When a neutral Se-on-Au antisite defect (Se_Au) (6-fold site) in AuOScSe [P21] (32-atom supercell, referenced to the pure elements) is calculated with PBEsol (remark: doubtful: the cell, or its vacuum, may be too small for this result), the formation energy E_f is 0.18 eV.
We ran DD-RSH-CAM on α-CuGaO2 and found that its theoretical widest gap in the density of states around EF is 3.075 eV and its theoretical energy of the lowest unoccupied state relative to the highest occupied state is 3.075 eV. In experiments on CuGaO2 (R-3m), the band gap is 2.55 eV (powder, optical absorption).
We ran TASK on the (101) surface of Ag2HgBr4 [I-42m] (5.4 Å film) and found that its theoretical Eg is 2.88 eV.
We ran r2SCAN on the (110) surface plane of NbPd [P4/mmm] (thickness t = 5.9 Å) and found that its mean NN distance is 2.732 Å, its geometric slab thickness excluding atomic radii is 3.844 Å and its minimum nearest-neighbour distance is 2.705 Å.